Within DFT (PBEsol), AlIn6As5Sb2 (space group Cm, monoclinic) is found to have a calculated band-gap energy of 0.00 eV.
Within PET-MAD-S 1.6 (machine-learned potential), MoTaC2 (space group P4/mmm, tetragonal) is found to have a formation energy per atom of -0.31 eV atom⁻¹.
Co2ZrWO8 (space group Amm2) was studied in DFT (PBE) (remark: not the ground state), where its formation energy per atom equals -1.70 eV atom⁻¹.
ZrO2 (space group Pca21) (-1.6% uniaxial strain along [001]) was studied in MACE-MPA-0 (machine-learned potential), where its E_strain equals 3.054 meV per atom and its uniaxial stress (+ tensile, − compressive) equals -5.150 GPa.
Within DFT (LDA), rock-salt yttrium antimonide (space group Fm-3m, cubic) (constrained to the YBi lattice) (remark: without LO-TO splitting) is found to have a maximum zone-center phonon frequency (no LO-TO splitting) of 155 1/cm.
Within DFT (PBE), RuSi2 (space group Fm-3m, cubic) (constrained to the NiSi2 lattice) is found to have a density of states within about 0.2 eV of the Fermi energy of 0.643 states/eV per atom and a mean Fermi speed of 6.161 10⁵ m/s.
barium titanium sulfide (space group Pm-3m, cubic) was studied in DFT (PBE), where its calculated band-gap energy equals 0.00 eV. Measurements on BaTiS3 (quasi-1D hexagonal, P63cm) find a band gap of 0.28 eV (optical absorption).
SiGe9 (space group Imm2, orthorhombic) was studied in SevenNet-l3i5 (machine-learned potential), where its formation energy per atom equals 0.00 eV atom⁻¹.